galenobismutite (PbBi2S4)
functional: DFT-r2SCAN
compression modulus: 34 GPa
experiment: bulk modulus 43.9 GPa (galenobismutite, single crystal, single-crystal X-ray diffraction)

zinc-blende BeS (space group F-43m)
functional: SCAN
atomic volume: 14 Å^3/atom

chalcopyrite copper iron disulfide, at the r2SCAN geometry
functional: B3LYP
theoretical energy band gap: 1.7 eV
experiment: band gap 0.53 eV

orthorhombic thallium mercury chloride (TlHgCl3) (space group Pnma)
functional: DFT-HSE06
unit cell dimension a: 9.895 angstrom
lattice parameter b: 4.491 angstrom
c: 14.244 angstrom
experiment: a = 9.16, b = 4.355, c = 14.04 Å (powder X-ray diffraction, on the paper's own axes)

tetragonal zircon bismuth vanadium tetraoxide
functional: DFT-PBEsol
compression modulus: 121 GPa
experiment: BiVO4 (C2/c): bulk modulus 150 GPa

CaB3O3(OH)5·4H2O (space group P21/c)
functional: revPBE
remark: it relaxed far from the starting structure
compression modulus: 13 GPa

cubic Gd-Ir compound GdIr2 (space group Fd-3m)
functional: LAK
unit cell dimension a: 7.645 angstrom
experiment: a = 7.55 Å (C15 Cu2Mg type)

rock-salt rubidium iodide
functional: LAK
atomic volume: 50 Å^3/atom
experiment: volume 49.47 Å³/atom (diffraction)

luberoite (Pt5Se4)
functional: AM05
E_form: -0.3 eV/atom
experiment: formation enthalpy -241.67 kJ/mol

NbMn2 (space group P63/mmc)
functional: AM05
spin magnetic moment of Nb: 0.00 μB
spin magnetic moment of Mn: 0.00 μB

tetragonal rubidium tin bromide (RbSn2Br5) (space group I4/mcm)
functional: B3LYP
theoretical minimum direct band gap: 3.84 eV
experiment: optical gap 3.08 eV (powder, 295 K, diffuse reflectance)

metallic silver (Ag)
functional: LAK
atomic volume: 19 Å^3/atom
experiment: volume 17.05 Å³/atom (293 K, diffraction)